* Cu₂BeZn in Fm-3m, no. 225: DFT-r2SCAN computed energy band gap 0.0 eV
* Ba6Mn2PdTe3O18 in P-3m1: r²SCAN+U computed energy band gap 0.6 eV
* GdCmO3 in P3m1: DFT-HSE06 computed minimum vertical gap between the valence and conduction bands 5.00 eV
* K₄Ca₂Sb₂Te in I4/mmm, no. 139: r²SCAN+rVV10 density 2.74 g/cm3, energy relative to the most stable decomposition products 23 meV/atom, E_coh 2.84 eV per atom
* Ba6PbGe2 in P-62m: r²SCAN+rVV10 shear modulus μ 12 GPa, elastic modulus (E) 31 GPa
* Ni₃PdO₄ in R-3m, no. 166: r²SCAN+U density 7.39 g/cm3, energy relative to the most stable decomposition products 135 meV/atom
* α-CsCl in Pm-3m: DFT-r2SCAN density 3.94 g/cm3, E_coh 3.24 eV per atom [experiment: density = 3.988 g/cm³ (CsCl type), cohesive energy = 151.3 kcal/mol, or 3.281 eV per atom]
* LiZn₂AlS₄ in I-42m, no. 121: G0W0 from r²SCAN, before the exciton computed E_g (G0W0, no excitonic correction) 4.75 eV
* NbNiB in Cmcm, no. 63, compare: mixture: DFT (LDA) DFT-LDA bandgap E_g 0.00 eV
* NaCuFe₂S₄ in Cm, no. 8: DFT-r2SCAN max. atomic moment 3.35 μB, magnetization 0.00 T, ferromagnetic stabilization energy relative to the lowest competing magnetic order -427 meV per magnetic atom
* MgB₂O₄ (magnesium metaborate) in C2, no. 5: PBE0 formation energy from the elements -2.6 eV per atom
* BiAsO4 in P21/m: DFT-PBE density 6.10 g/cm3, energy relative to the most stable decomposition products -126 meV/atom, E_coh 4.29 eV per atom [experiment: BiAsO4 (phase not stated): density = 7.14 g/cm³]
* Ag₃SbS₃ (silver thioantimonite) in Cc, no. 9: r²SCAN+rVV10 total magnetic moment per atom 0.0 Bohr magnetons per atom
* Cr₂ReO₆ in P4₂/mnm, no. 136: DFT-r2SCAN max. atomic moment 2.38 μB, magnetization 0.89 T, ferromagnetic stabilization energy relative to the lowest competing magnetic order 4 meV per magnetic atom [experiment: ordered moment = 1.63 μB (for Cr, 2 K, neutron powder diffraction)]
* CrMoBr₂Cl₄ in Fdd2, no. 43: r²SCAN+U+rVV10 formation energy from the elements -1.2 eV per atom
* MgNiP in Pnma, no. 62: DFT-PBE total magnetic moment per atom 0.0 Bohr magnetons per atom
* Na₉PdO₅ in R3m, no. 160: DFT-r2SCAN (remark: the magnetic order is undecided) max. atomic moment 0.44 μB, magnetization 0.05 T, unsigned degree of spin polarisation at E_F 99 %, ferromagnetic stabilization energy relative to the lowest competing magnetic order 3 meV per magnetic atom
* Gd3Mg5Ag in P-62m: DFT-PBE max. atomic moment 7.15 μB, magnetization 1.15 T, unsigned degree of spin polarisation at E_F 43 %, ferromagnetic stabilization energy relative to the lowest competing magnetic order 25.3 meV per magnetic atom
* Li₇LaGe₂ in R-3m, no. 166: r²SCAN+rVV10 density 2.82 g/cm3, energy relative to the most stable decomposition products 35 meV/atom, E_coh 2.74 eV per atom, density of states at the Fermi energy 0.30 per eV per atom
* VNBr₂ in C2/m, no. 12: r²SCAN+rVV10 total magnetic moment per atom 0.0 Bohr magnetons per atom
* SrGeO₃ (strontium germanate) in Pm-3m, no. 221: DFT-HSE06 computed energy band gap 2.0 eV [experiment: band gap = 2.7 eV (cubic perovskite)]
* Sn2Mo3O8 in Cm: DFT-HSE06 computed energy band gap 2.0 eV
* Rb₃U₄O₁₃ in Cmcm, no. 63: r²SCAN+U formation energy from the elements -3.0 eV per atom
* CuVF₇ in Imma, no. 74: r²SCAN+U total magnetic moment per atom 0.0 Bohr magnetons per atom